{"formula": "brown phase CuNd2BaO5", "expt.": "a = 6.703, c = 5.819 Å", "xc": "PBE0", "unit cell dimension a [Å]": 6.710, "cell parameter along the c axis [Å]": 5.822}
{"formula": "ZnEu2Ge2OS6", "sg": "P-421m", "expt.": "a = 9.397, c = 6.159 Å (powder XRD)", "xc": "HSE06", "unit cell dimension a [Å]": 9.442, "cell parameter along the c axis [Å]": 6.195}
{"formula": "C15 LaRh2", "sg": "Fd-3m", "expt.": "a = 7.64 Å (C15 Cu2Mg type)", "xc": "RPBE", "unit cell dimension a [Å]": 7.759}
{"formula": "monoclinic GeP", "sg": "C2/m", "expt.": "a = 15.195, b = 3.634, c = 9.194 Å (single crystal, single-crystal X-ray diffraction, on the paper's own axes)", "xc": "r²SCAN-L", "unit cell dimension a [Å]": 16.209, "b-axis length [Å]": 3.636, "cell parameter along the c axis [Å]": 9.569, "β angle [°]": 105.96}